First-principles data

Calculations on Ga4AlP2Bi3 (R3m) with PET-OMat-S (machine-learned potential) yield a Voigt–Reuss–Hill shear modulus of 23.75 GPa, an E_VRH of 60.42 GPa, a single-crystal elastic constant C11 of 76.11 GPa, a single-crystal elastic constant C12 of 29.81 GPa, a single-crystal elastic constant C13 of 23.82 GPa and a single-crystal elastic constant C33 of 90.53 GPa. Calculations on FeSi-type ruthenium monosilicide with PET-MAD-S 1.6 (machine-learned potential) yield a Voigt–Reuss–Hill shear modulus of 69.88 GPa, an E_VRH of 183.3 GPa, a single-crystal elastic constant C11 of 219.6 GPa, a single-crystal elastic constant C12 of 133.5 GPa, a single-crystal elastic constant C44 of 96.67 GPa and a ν (Hill average) of 0.312. With PET-OMat-S (machine-learned potential), we obtain for YMnS3 (Pm-3m) a Voigt–Reuss–Hill shear modulus of 25.88 GPa, an E_VRH of 67.79 GPa, a single-crystal elastic constant C11 of 112.9 GPa, a single-crystal elastic constant C12 of 32.66 GPa and a single-crystal elastic constant C44 of 19.16 GPa. Calculations on Pd3Ni5Si8 (Cm) with PET-OMat-S (machine-learned potential) yield a Voigt–Reuss–Hill shear modulus of 58.49 GPa and an E_VRH of 155.7 GPa. Calculations on Al8P7Sb (Cm) with GFN1-xTB (tight binding) yield a Voigt–Reuss–Hill shear modulus of 34.99 GPa and an E_VRH of 90.02 GPa. With MACE-MPA-0+D3(BJ) (machine-learned potential), we obtain for Ce3TiO8 (C2/m) a Voigt–Reuss–Hill shear modulus of 53.52 GPa, an E_VRH of 147.6 GPa, a ν (Hill average) of 0.379, a polycrystalline longitudinal sound velocity of 6.413 km s⁻¹, a speed of sound (shear waves, polycrystal) of 2.830 km s⁻¹ and a θ_D from the mean sound velocity of 411.5 K. With GFN1-xTB (tight binding), we obtain for Co3NiGeSi3 (R3) a Voigt–Reuss–Hill shear modulus of 60.20 GPa, an E_VRH of 161.0 GPa, a single-crystal elastic constant C11 of 257.9 GPa, a single-crystal elastic constant C12 of 125.8 GPa, a single-crystal elastic constant C13 of 130.4 GPa and a single-crystal elastic constant C33 of 203.1 GPa. Calculations on bismuth pentafluoride (I4/m) with PBE+D3(BJ) yield a Voigt–Reuss–Hill shear modulus of 13.24 GPa, an E_VRH of 32.02 GPa, a single-crystal elastic constant C11 of 14.46 GPa, a single-crystal elastic constant C12 of 6.05 GPa and a single-crystal elastic constant C13 of 3.02 GPa. Calculations on Na2Nb4O11 (C2/m) with DFT-PBEsol yield a Voigt–Reuss–Hill shear modulus of 23.18 GPa, an E_VRH of 61.19 GPa, a ν (Hill average) of 0.320, a polycrystalline longitudinal sound velocity of 4.686 km s⁻¹ and a speed of sound (shear waves, polycrystal) of 2.412 km s⁻¹. Calculations on ScAl3O6 (R3) with MACE-MPA-0 (machine-learned potential) yield a Voigt–Reuss–Hill shear modulus of 112.4 GPa, an E_VRH of 285.0 GPa, a single-crystal elastic constant C11 of 392.9 GPa, a single-crystal elastic constant C12 of 158.7 GPa, a single-crystal elastic constant C13 of 107.2 GPa and a single-crystal elastic constant C33 of 325.3 GPa. Calculations on In2Ga3P5 (R3m) with GFN1-xTB (tight binding) yield a Voigt–Reuss–Hill shear modulus of 33.10 GPa, an E_VRH of 85.89 GPa, a single-crystal elastic constant C11 of 117.1 GPa, a single-crystal elastic constant C12 of 46.40 GPa, a single-crystal elastic constant C13 of 43.03 GPa and a single-crystal elastic constant C33 of 138.4 GPa. With PET-OMat-S (machine-learned potential), we obtain for Ge8Si7C (Cm) a Voigt–Reuss–Hill shear modulus of 52.29 GPa, an E_VRH of 128.0 GPa, a ν (Hill average) of 0.224, a H_V (empirical estimate) of 7.896 GPa, a polycrystalline longitudinal sound velocity of 6.044 km s⁻¹ and a speed of sound (shear waves, polycrystal) of 3.606 km s⁻¹. Calculations on VGa2 (P6_422) with MACE-MPA-0 (machine-learned potential) (remark: doubtful: the cell is unstable against strain in DFT) yield a Voigt–Reuss–Hill shear modulus of 43.33 GPa, an E_VRH of 116.3 GPa, a single-crystal elastic constant C11 of 199.7 GPa, a single-crystal elastic constant C12 of 91.04 GPa, a single-crystal elastic constant C13 of 69.15 GPa and a single-crystal elastic constant C33 of 252.7 GPa. Calculations on IrNi2Cu2 (I4/mmm) with PET-OMat-S (machine-learned potential) yield a Voigt–Reuss–Hill shear modulus of 69.85 GPa, an E_VRH of 187.0 GPa, a single-crystal elastic constant C11 of 293.3 GPa, a single-crystal elastic constant C12 of 147.9 GPa, a single-crystal elastic constant C13 of 166.1 GPa and a single-crystal elastic constant C33 of 210.2 GPa. Calculations on marcasite-type RuAs2 (Pnnm) with PET-MAD-S 1.6+D3(BJ) (machine-learned potential) yield a Voigt–Reuss–Hill shear modulus of 118.3 GPa, an E_VRH of 279.9 GPa, a ν (Hill average) of 0.183, a polycrystalline longitudinal sound velocity of 6.047 km s⁻¹, a speed of sound (shear waves, polycrystal) of 3.765 km s⁻¹ and a θ_D from the mean sound velocity of 483.8 K. Calculations on Hf3WTi2N6 (C2/m) with PET-OMAD-S (machine-learned potential) yield a Voigt–Reuss–Hill shear modulus of 145.0 GPa, an E_VRH of 371.4 GPa, a ν (Hill average) of 0.281, a polycrystalline longitudinal sound velocity of 6.336 km s⁻¹, a speed of sound (shear waves, polycrystal) of 3.498 km s⁻¹ and a θ_D from the mean sound velocity of 529.9 K. Calculations on Ga4As3Sb (Pmm2) with DFT (r2SCAN) yield a Voigt–Reuss–Hill shear modulus of 43.87 GPa, an E_VRH of 108.2 GPa, a ν (Hill average) of 0.233, a H_V (empirical estimate) of 6.625 GPa and a polycrystalline longitudinal sound velocity of 4.844 km s⁻¹. Measurements on GaSb (F-43m) find a shear modulus of 35.4 GPa (zincblende, isotropic polycrystal average), a Young's modulus of 76 GPa (sphalerite), a C11 of 89.7 GPa (302 K, ultrasonic pulse-echo), a C12 of 40.33 GPa (298 K, ultrasonic wave velocities) and a C44 of 43.2 GPa (zinc blende, 300 K). With DFT (r2SCAN), we obtain for gallium antimonide a Voigt–Reuss–Hill shear modulus of 31.86 GPa, an E_VRH of 79.46 GPa, a single-crystal elastic constant C11 of 83.64 GPa, a single-crystal elastic constant C12 of 36.72 GPa and a single-crystal elastic constant C44 of 39.11 GPa. With PET-OMAD-S (machine-learned potential), we obtain for cubic perovskite strontium stannate a Voigt–Reuss–Hill shear modulus of 91.73 GPa, an E_VRH of 229.3 GPa, a single-crystal elastic constant C11 of 302.2 GPa, a single-crystal elastic constant C12 of 78.01 GPa and a single-crystal elastic constant C44 of 80.21 GPa. Calculations on KLiTaNbO6 (R3) with SevenNet-l3i5+D3(BJ) (machine-learned potential) yield a Voigt–Reuss–Hill shear modulus of 33.42 GPa, an E_VRH of 86.99 GPa, a single-crystal elastic constant C11 of 197.9 GPa, a single-crystal elastic constant C12 of 102.8 GPa, a single-crystal elastic constant C13 of 22.46 GPa and a single-crystal elastic constant C33 of 76.86 GPa. With PET-OMat-S+D3(BJ) (machine-learned potential), we obtain for Hf3Si3N8 (R-3m) a Voigt–Reuss–Hill shear modulus of 79.45 GPa, an E_VRH of 213.9 GPa, a single-crystal elastic constant C11 of 342.7 GPa, a single-crystal elastic constant C12 of 175.2 GPa, a single-crystal elastic constant C13 of 151.2 GPa and a single-crystal elastic constant C33 of 457.3 GPa. Calculations on ZrSSe (P-3m1) with GFN1-xTB (tight binding) (remark: doubtful: it relaxed to a cell whose proportions differ from the given one's by over 8%) yield a Voigt–Reuss–Hill shear modulus of 16.56 GPa, an E_VRH of 43.95 GPa, a single-crystal elastic constant C11 of 92.43 GPa, a single-crystal elastic constant C12 of 27.57 GPa and a single-crystal elastic constant C13 of 24.08 GPa. Calculations on MgPb2SSe2 (P-3m1) with PET-OMat-S (machine-learned potential) yield a Voigt–Reuss–Hill shear modulus of 25.98 GPa, an E_VRH of 66.71 GPa, a single-crystal elastic constant C11 of 78.64 GPa, a single-crystal elastic constant C12 of 31.00 GPa, a single-crystal elastic constant C13 of 40.39 GPa and a single-crystal elastic constant C33 of 83.39 GPa. Calculations on YSc6InN8 (C2/m) with PET-OMAD-S (machine-learned potential) yield a Voigt–Reuss–Hill shear modulus of 137.6 GPa, an E_VRH of 333.2 GPa, a ν (Hill average) of 0.211, a polycrystalline longitudinal sound velocity of 8.518 km s⁻¹, a speed of sound (shear waves, polycrystal) of 5.155 km s⁻¹ and a θ_D from the mean sound velocity of 746.4 K.